According to HSE, GaScO3 (space group Pnma, no. 62) has a calculated E_g (direct) of 5.735 eV. According to GGA-PBEsol, SnTeO4 (space group Cmmm, no. 65) (at 10 GPa) has a calculated E_g (direct) of 1.872 eV. According to HSE06@PBE, GaCsS2-mC16 (space group C2/c, no. 15) (+1% uniaxial strain along [010]) has a calculated E_g (direct) of 4.026 eV. At the PBEsol+D3 level, Cd5S2Se2Te (space group I-4m2, no. 119) (-4.5% uniaxial strain along [001]) shows a calculated E_g (direct) of 0.763 eV. At the r²SCAN level, ordered Sc0.5Al0.5N (space group Cm, no. 8) (-1% biaxial strain in the (010) plane) shows a calculated E_g (direct) of 3.781 eV. At the GW (G0W0 from PBEsol) level, hexagonal Na3Sb shows a calculated E_g (direct) of 1.018 eV. Experiment gives it a band gap of 1.1 eV (α). At the PBE0@PBE level, SnHfO4 (space group P-4m2, no. 115) (at 3 GPa) shows a calculated E_g (direct) of 4.527 eV. According to HSE03, SnTiSr2O6 (space group I4/m, no. 87) (remark: doubtful: the step to a band edge, which was taken from another method's bands, may not hold here) has a calculated E_g (direct) of 4.191 eV. According to HSEsol, perovskite MgKH3 has a calculated E_g (direct) of 5.841 eV. At the HSE06@PBE level, HfSSe (space group C2/m, no. 12) shows a calculated E_g (direct) of 1.431 eV. At the GGA-PBEsol level, baddeleyite (ZrO2) (+2% biaxial strain in the (001) plane, other dimensions held) shows a calculated E_g (direct) of 3.606 eV. As measured, unstrained ZrO2 (monoclinic, P21/c) has a smallest direct gap of 5.3 eV (electron energy loss spectroscopy). At the mBJ level, ZnGeO2 (space group Cmc2_1, no. 36) (at 4.5 GPa) shows a calculated E_g (direct) of 3.325 eV. At the HSE06@PBE level, a sheet of PtSnS4 (+1% biaxial strain in its plane) shows a calculated E_g (direct) of 2.550 eV. According to GW (G0W0 from PBEsol), quartz (SiO2) (space group P3_121, no. 152) (+2.4% biaxial strain in the (0001) plane) has a calculated E_g (direct) of 9.121 eV. When unstrained SiO2 (P42/mnm) is measured, the optical gap is 8.75 eV (single crystal, 290 K, optical absorption threshold). At the GGA-PBE level, In2Mg2O5 (space group P6_3/mmc, no. 194) (+2% biaxial strain in the (11-20) plane) shows a calculated E_g (direct) of 1.498 eV. According to HSE06+D3(BJ), Hf3Ge3N8 (space group R-3m, no. 166) has a calculated E_g (direct) of 0.575 eV. At the r²SCAN0 level, BiScO2Te (space group I4mm, no. 107) (-2% biaxial strain in the (110) plane) shows a calculated E_g (direct) of 3.385 eV. At the WC level, TiSn3S8 (space group R-3m) (on the lattice of ZrSn3S8) shows a calculated E_g (direct) of 0.381 eV. At the PBE0@PBE level, cubic perovskite ZrSrO3 shows a calculated E_g (direct) of 6.254 eV. At the HSE03 level, B20 FeSi (-1.6% uniaxial strain along [111]) (remark: doubtful: the step to a band edge, which was taken from another method's bands, may not hold here) shows a calculated E_g (direct) of 1.285 eV. When unstrained FeSi (cubic FeSi (B20), P213) is measured, the smallest direct gap is 0.07 eV (single crystal, 7 K, spectroscopic ellipsometry). At the PBE0 level, Pb2TiSnO6 (space group P4/mmm) shows a calculated E_g (direct) of 3.774 eV. At the HSE06@PBE level, ordered In1.5Al0.5O3 (space group R3, no. 146) (-2.4% biaxial strain in the (0001) plane) shows a calculated E_g (direct) of 3.610 eV. At the r²SCAN level, Al2In4B2Sb3As5 (space group Pm, no. 6) (remark: doubtful: the gap is so narrow that the bands may be crossed or inverted) shows a calculated E_g (direct) of 0.117 eV. At the DFT-LDA level, wurtzite AlSb (+1.5% biaxial strain in the (0001) plane) shows a calculated E_g (direct) of 0.752 eV. Experiment gives unstrained AlSb (F-43m) a smallest direct gap of 2.3 eV (300 K).